| formula | space group | method | result | measured |
|---|---|---|---|---|
| MnO2 | Pa-3 | DFT (r2SCAN) | largest local moment 2.47 μB; volume magnetization μ_0M 0.00 T; ferromagnetic stabilization energy relative to the lowest competing magnetic order -74 meV per magnetic atom | MnO2 (P42/mnm): ordered moment 2.34 μB (for Mn) |
| trigonal Na3WCl6 | P-31c, no. 163 | DFT (r2SCAN) | density 3.11 g cm⁻³; signed distance to the hull of all other phases (positive above) 50 meV per atom; cohesion energy 3.52 eV/atom | - |
| cubic MgNi3O4 | Pm-3m, no. 221 | r2SCAN+U | ΔH_f -1.70 eV/atom | - |
| rhombohedral Cu2TcCl6 | R-3, no. 148 | hybrid DFT (HSE06) | calculated direct band gap 1.93 eV | - |